## TiHfCN (P4/mmm)
PET-OMAD-S (machine-learned potential) results
elastic constant C44: 145.2 GPa
Poisson's ratio (Hill average): 0.215
longitudinal speed of sound in a polycrystal: 7.025 km/s
transverse speed of sound in a polycrystal: 4.232 km/s
elastic Debye temperature: 629.5 K
expt.: TiHfCN (alloy, Fm-3m): Poisson's ratio 0.21 (sound velocity)

## rhombohedral Sc2Hf3C4O (R3m)
MACE-MPA-0 (machine-learned potential) results
elastic constant C44: 129.4 GPa

## trigonal BaSn2Bi2 (P-3m1)
PET-OMat-S (machine-learned potential) results
elastic constant C44: 9.58 GPa
Poisson's ratio (Hill average): 0.414

## tetragonal CsLaIrO4 (I4mm)
SevenNet-l3i5 (machine-learned potential) results
elastic constant C44: 6.57 GPa

## rhombohedral B2Al2Sb3As (R3m)
PET-OMAD-S (machine-learned potential) results
elastic constant C44: 25.39 GPa

## rhombohedral Hg2Cd3S4Se (R3m)
PET-MAD-S 1.6 (machine-learned potential) results
elastic constant C44: 11.95 GPa

## tetragonal SrZrPd4Si4 (P4mm)
MACE-MPA-0 (machine-learned potential) results
elastic constant C44: 37.76 GPa
Poisson's ratio (Hill average): 0.373
longitudinal speed of sound in a polycrystal: 4.831 km/s
transverse speed of sound in a polycrystal: 2.177 km/s
elastic Debye temperature: 281.6 K

## hexagonal Ti3Co3GeSi2 (P-6)
PET-OMat-S (machine-learned potential) results
elastic constant C44: 112.5 GPa
Poisson's ratio (Hill average): 0.281
longitudinal speed of sound in a polycrystal: 6.825 km/s
transverse speed of sound in a polycrystal: 3.767 km/s
elastic Debye temperature: 528.5 K

## CuAu-ordered InGaSb2
GGA-PBEsol results
remark: doubtful
elastic constant C44: 29.94 GPa
Poisson's ratio (Hill average): 0.309
Vickers hardness (empirical estimate): 3.080 GPa
longitudinal speed of sound in a polycrystal: 3.623 km/s
transverse speed of sound in a polycrystal: 1.904 km/s
elastic Debye temperature: 200.5 K

## trigonal Ga4TeSeS2 (P3m1)
SevenNet-l3i5+D3(BJ) (machine-learned potential) results
elastic constant C44: 5.02 GPa

## tetragonal CdHg4S5 (I-4m2)
MACE-MPA-0 (machine-learned potential) results
elastic constant C44: 23.85 GPa
Poisson's ratio (Hill average): 0.361
longitudinal speed of sound in a polycrystal: 3.227 km/s
transverse speed of sound in a polycrystal: 1.504 km/s
elastic Debye temperature: 168.2 K

## HfTa4C5 (R-3m)
PET-OMAD-S (machine-learned potential) results
elastic constant C44: 214.0 GPa

## trigonal ZrWMo2N4 (P-3m1)
SevenNet-l3i5 (machine-learned potential) results
elastic constant C44: 101.3 GPa
Poisson's ratio (Hill average): 0.385
longitudinal speed of sound in a polycrystal: 7.228 km/s
transverse speed of sound in a polycrystal: 3.123 km/s
elastic Debye temperature: 475.0 K

## hexagonal InGaTe2 (P-6m2)
PBE+D3(BJ) results
elastic constant C44: 9.62 GPa
Poisson's ratio (Hill average): 0.248

## rhombohedral MgSnN2 (magnesium tin nitride) (R3m)
BLYP results
elastic constant C44: 41.00 GPa
Poisson's ratio (Hill average): 0.271
longitudinal speed of sound in a polycrystal: 5.972 km/s
transverse speed of sound in a polycrystal: 3.349 km/s
elastic Debye temperature: 446.1 K

## Sc2Se3 (R-3m)
PET-OMat-S+D3(BJ) (machine-learned potential) results
elastic constant C44: 14.86 GPa
Poisson's ratio (Hill average): 0.246